Computed values

MACE-MPA-0 (machine-learned potential) gives TiAlNb2O8 (C222) a shear sound speed (polycrystalline) of 3.383 km s⁻¹ and a θD^el of 490.7 K. MACE-MPA-0 (machine-learned potential) predicts that CsK₄ClI₄ (Immm) has a shear sound speed (polycrystalline) of 1.359 km s⁻¹ and a θD^el of 126.2 K. r²SCAN gives EuPtSn₂Si (I4mm) a shear sound speed (polycrystalline) of 1.966 km s⁻¹ and a θD^el of 230.8 K. PBEsol predicts that K₂Ag₂TiS₄ (C222) has a shear sound speed (polycrystalline) of 1.522 km s⁻¹ and a θD^el of 176.5 K. PBEsol predicts that CaIn2O4 (P21/m) has a shear sound speed (polycrystalline) of 2.626 km s⁻¹ and a θD^el of 362.9 K. r²SCAN gives GaAlSe3 (Cc) a shear sound speed (polycrystalline) of 2.288 km s⁻¹ and a θD^el of 256.5 K. PBEsol predicts that RbLi₂InBrCl₅ (P1) has a shear sound speed (polycrystalline) of 1.616 km s⁻¹ and a θD^el of 177.0 K. PBEsol predicts that Sr₂CdO₃ (Immm) has a shear sound speed (polycrystalline) of 2.621 km s⁻¹ and a θD^el of 346.3 K. PET-OMat-S (machine-learned potential) gives NbVRh4Sn2 (Cmmm) (remark: not the ground state) a shear sound speed (polycrystalline) of 2.644 km s⁻¹ and a θD^el of 350.2 K. PET-OMat-S (machine-learned potential) predicts that Hf3Co3Ni3In2Ga (Imm2) has a shear sound speed (polycrystalline) of 2.223 km s⁻¹ and a θD^el of 301.9 K. rVV10 gives RbTaOI₂Br₂ (C2) a shear sound speed (polycrystalline) of 1.581 km s⁻¹ and a θD^el of 166.3 K. PBEsol gives RhPtCuAl (Pmmm) a shear sound speed (polycrystalline) of 2.504 km s⁻¹ and a θD^el of 354.5 K. PBEsol gives MgCd₂Zn₂Te₅ (Imm2) a shear sound speed (polycrystalline) of 1.742 km s⁻¹ and a θD^el of 184.3 K. HSEsol gives Ta₂Nb₂Mo₃Pt (Pmmm) a shear sound speed (polycrystalline) of 2.850 km s⁻¹ and a θD^el of 375.6 K. r²SCAN gives CSi₇ (Amm2) a shear sound speed (polycrystalline) of 5.525 km s⁻¹ and a θD^el of 701.4 K. PBEsol predicts that Au2SnS3 (Cc) has a shear sound speed (polycrystalline) of 1.131 km s⁻¹ and a θD^el of 133.4 K. r²SCAN gives BaScCuTe₃ (Cmcm) a shear sound speed (polycrystalline) of 2.007 km s⁻¹ and a θD^el of 214.7 K. r²SCAN predicts that α-quartz SiO₂ (P3₂21) has a shear sound speed (polycrystalline) of 4.119 km s⁻¹ and a θD^el of 574.8 K. Measurements on it find a transverse speed of sound of 4.09 km/s (295 K, Voigt-Reuss-Hill average of measured elastic constants) and a Debye temperature of 570 K (quartz, 298 K, from elastic constants, from room-temperature elastic constants). PET-OMat-S (machine-learned potential) predicts that Mg₂PtAuGa (C2/c) has a shear sound speed (polycrystalline) of 1.903 km s⁻¹ and a θD^el of 239.8 K. PBEsol gives MgCu₂SiS₃Se (Cm) a shear sound speed (polycrystalline) of 2.710 km s⁻¹ and a θD^el of 339.5 K. PET-OMat-S+D3(BJ) (machine-learned potential) gives ordered Cs₀.₇₅Rb₀.₂₅Br₂ (Cm) a shear sound speed (polycrystalline) of 0.893 km s⁻¹ and a θD^el of 84.37 K. HISS gives CoPdNi₂ (P4/mmm) (remark: doubtful: it relaxed to a cell whose proportions differ from the given one's by over 8%) a shear sound speed (polycrystalline) of 2.276 km s⁻¹ and a θD^el of 322.8 K. MACE-MPA-0 (machine-learned potential) gives Ba₃Cu₂AgO₆ (C2/m) a shear sound speed (polycrystalline) of 2.718 km s⁻¹ and a θD^el of 355.1 K. PBEsol predicts that K₄BaSnSe₂Te₂ (Pm) has a shear sound speed (polycrystalline) of 1.224 km s⁻¹ and a θD^el of 116.1 K. PBEsol predicts that Sr₂MgPbTe₄ (P2/m) has a shear sound speed (polycrystalline) of 1.965 km s⁻¹ and a θD^el of 203.0 K. PET-OMat-S+D3(BJ) (machine-learned potential) gives Ca2Au2AsP (C2/m) a shear sound speed (polycrystalline) of 2.169 km s⁻¹ and a θD^el of 261.5 K. vdW-DF2 predicts that LiZnH₃ (R-3c) has a shear sound speed (polycrystalline) of 2.440 km s⁻¹ and a θD^el of 366.7 K. PBEsol predicts that Li₆Cl₂IBr₃ (P1) has a shear sound speed (polycrystalline) of 1.546 km s⁻¹ and a θD^el of 179.5 K. PBEsol gives CuInAl₃GaO₈ (R3m) a shear sound speed (polycrystalline) of 3.231 km s⁻¹ and a θD^el of 500.2 K. PET-OMAD-S (machine-learned potential) gives Na₃Ir₃SeS₅ (Cm) a shear sound speed (polycrystalline) of 2.310 km s⁻¹ and a θD^el of 292.7 K. r2SCAN+D3(BJ) predicts that Cd₅HgS₄Se₂ (C2) has a shear sound speed (polycrystalline) of 1.726 km s⁻¹ and a θD^el of 200.2 K. SevenNet-l3i5+D3(BJ) (machine-learned potential) gives Li₂Ga₂Se₃S (C2) a shear sound speed (polycrystalline) of 2.019 km s⁻¹ and a θD^el of 240.8 K.